DFT results

When trigonal VRe2O8 (P-3m1) is calculated with rev-vdW-DF2 (remark: doubtful), the volume per atom is 15.2 Å³ per atom.

We ran DFT-HSE06 on magnesium replacing lithium (MgLi) in cubic LiTiIrSi (F-43m) (1 in 16) (remark: doubtful: it includes the strain energy of another functional's geometry) and found that its energy of substitution is 2.33 eV.

We ran HSEsol+SOC on a (100) slab of perovskite-type CdGeO3 (10.6 Å film) and found that its theoretical band gap is 2.68 eV.

When a (010) slab of orthorhombic Y7Pt2Se2 (Imm2) (7.5 Å film) is calculated with optB88-vdW (remark: doubtful: it includes the strain energy of another functional's geometry), the surface energy per unit area is 1.56 J m⁻².

When orthorhombic Ga2GeO5 (Cmcm) is calculated with HISS, the theoretical band gap is 5.67 eV.

We ran DFT-HSE06 on the (010) surface of InMnF3 (Ama2) (13.5 Å film) (remark: not the ground state) and found that its theoretical band gap is 3.44 eV.

When a (100) slab of Gd2S3-type Sc2O3 (5.6 Å film) is calculated with DFT-r2SCAN, the electron affinity is 3.05 eV.

We ran DFT-r2SCAN on germanium replacing antimony (GeSb) (site 2 of 2) in triclinic In2PSb (P1) (1 in 9) and found that its lattice constant a is 6.191 Å, its b lattice parameter is 7.566 Å, its lattice parameter c is 8.786 Å, its average distance from the dopant site to its 4 nearest neighbors is 2.630 Å and its per-atom volume change ΔV/V0 is -1.131 %.

We ran DFT-HSE06 on a (010) slab of monoclinic YSeO3F (P21/m) (14.0 Å film) and found that its theoretical band gap is 5.48 eV.

We ran DFT-r2SCAN on hexagonal HfFe6Sn6 (P6/mmm) (remark: not the ground state) and found that its magnetization M is 1.18 μ_B/atom.

We ran DFT-HSE06 on trigonal Fe2Co (P-3m1) and found that its magnetization M is 2.45 μ_B/atom.

When a neutral Zr-on-Ir antisite in Zr3IrN (Cmcm) (30-atom cell) is calculated with DFT-HSE06, the density of states within about 0.4 eV of the Fermi energy is 0.440 states/eV per atom.

We ran DFT-HSE06 on orthorhombic Sc4CSe3 (Cmmm) and found that its θD from elastic constants is 468.5 K.

We ran HISS on a sheet of BiRhBr6 (C2) (3 layers) and found that its effective mass of electrons is 3.55 m_e.

We ran DFT-r2SCAN on the (11-20) surface of Hf3NbAl2 (P-3m1) (9.5 Å film) and found that its surface energy per unit area is 1.98 J m⁻².

We ran r2SCANh on Cd2Hg3Te5 (Cm) and found that its theoretical widest gap in the density of states around EF is 0.517 eV and its theoretical electronic gap between occupied and empty levels is 0.517 eV.

When the neutral gold vacancy (VAu) (6-fold site) in cubic YAu5 (F-43m) (24-atom cell) is calculated with DFT-r2SCAN, the average outward displacement of the defect's nearest neighbors is -0.227 Å and the greatest distance moved by any host atom is 0.344 Å.

We ran DFT-HSE06 on Ru3RhAl4 (P4/mmm) and found that its theoretical band gap is 0.00 eV.

We ran MS0 on the (100) surface of LaIrPdGa2 (P4/nmm) (6.4 Å film) (remark: doubtful: it includes the strain energy of another functional's geometry) and found that its surface energy per unit area is 1.26 J m⁻².

We ran DFT-PBEsol on the (100) surface of CsBeF3 (P212121) (9.6 Å film) and found that its electron affinity is 0.83 eV.

When a (100) slab of tetragonal Au4In2SnSb (I4/mmm) (5.6 Å film) is calculated with DFT-r2SCAN, the surface energy per unit area is 0.47 J m⁻².

We ran DFT (LDA) on monoclinic Ag8SbP2 (C2/m) (remark: doubtful: it includes the strain energy of another functional's geometry) and found that its enthalpy of formation is 0.16 eV/atom.

When rhombohedral Co2AuSi4 (R-3m) is calculated with AM05, the density of states within about 0.4 eV of the Fermi energy is 0.396 states/eV per atom.

We ran DFT-HSE06 on trigonal Rb2LiIrH6 (P-3m1) and found that its volume per atom is 15.4 Å³ per atom.

We ran PET-MAD-S 1.6 (machine-learned potential) on orthorhombic SnZrS3 (Pnma) and found that its volume per atom is 25.2 Å³ per atom. In experiments on SnZrS3 (Pnma), the volume is 23.63 Å³/atom (295 K, diffraction).

We ran MS0 on orthorhombic LiZrCu2Au2 (Imm2) (remark: doubtful: the cell and its end members may not have kept one structure) and found that its energy of mixing ΔE_mix (reference states: LiZrCu4 and LiZrAu4, both in space group F-43m) is -89.48 meV atom⁻¹.

We ran r2SCAN+rVV10 on aluminum replacing scandium (AlSc) in wolframite-type ScTaO4 (1 in 4) and found that its theoretical widest gap in the density of states around EF is 4.485 eV and its theoretical electronic gap between occupied and empty levels is 4.485 eV.

We ran DFT-PBEsol on a (10-10) slab of hexagonal BaCu2In (P63/mmc) (7.8 Å film) (remark: doubtful) and found that its density of states within about 0.2 eV of the Fermi energy is 0.501 states/eV per atom.

We ran DFT-PBEsol on Te substituting for S in Cu2CdSiSSe3 (Cm) (1 in 4) and found that its energy of substitution is 1.02 eV.

When a (010) slab of orthorhombic LiCN (Pnma) (9.1 Å film) is calculated with HSE12, the theoretical band gap is 8.01 eV.

We ran DFT-r2SCAN on tantalum replacing vanadium (Ta(V)) in cubic V3Te (Pm-3n) (1 in 24) and found that its energy of substitution is 0.60 eV.

When tetragonal ScTiHf2Pd12 (I4/mmm) is calculated with SevenNet-0 (machine-learned potential), the volume per atom is 15.9 Å³ per atom.